DFT results

MgHgI2 (P-3m1) / r2SCAN+rVV10 / V/N 35.4 A^3/atom
CsMnTe2 (I-4m2) / r2SCAN+rVV10 / maximum magnetic moment on an individual atom 4.15 μ_B / magnetization 0.32 T / modulus of the electron spin polarization P(EF) 100 % / energy of the lowest non-ferromagnetic order relative to the ferromagnetic state 21 meV per magnetic atom
BiCuTeBr2 (P3m1) / HSEsol / ΔEf -0.48 eV atom⁻¹
nickel selenide (Pca2_1) / DFT-r2SCAN / V/N 19.5 A^3/atom [measured: NiSe (P63/mmc): volume 15.51 Å³/atom (diffraction)]